Calculated properties

Within r2SCAN with HSE06 band edges, a substitutional nitrogen impurity at the oxygen site in Na2 O2 Pd1 (Immm) is found to have a (+/0) CTL above the VBM of 0.55 eV, a (+/0) CTL below the CBM of 2.56 eV, a (0/-) CTL above the VBM of 2.08 eV and a (0/-) CTL below the CBM of 1.03 eV.

Within r2SCAN with HSE06 band edges, C on N's site in GaAl3N4 (Pmn21) (site 2a at 0 0.17 0.39) is found to have a number of unpaired electrons (q = +2) of 3, a number of unpaired electrons (q = +1) of 2, a number of unpaired electrons (q = 0) of 1 and a number of unpaired electrons (q = -1) of 0.00.

Within r2SCAN with HSE06 band edges, C on Sn's site in half-Heusler ZrNiSn (F-43m) (in the growth that favours it most) is found to have an E_f(q = +2, E_F = E_VBM) of 4.93 eV, an E_f(q = +1, E_F = E_VBM) of 4.63 eV and an E_f(q = 0, E_F = E_VBM) of 4.62 eV.

Within DFT-r2SCAN, brannerite-type MgV2O6 is found to have an E_f of -2.66 eV atom⁻¹. Measurements on MgV2O6 (C2/m) find a formation enthalpy of -2200 kJ/mol, or -2.534 eV/atom (298 K, Kubaschewski's thermochemical tables).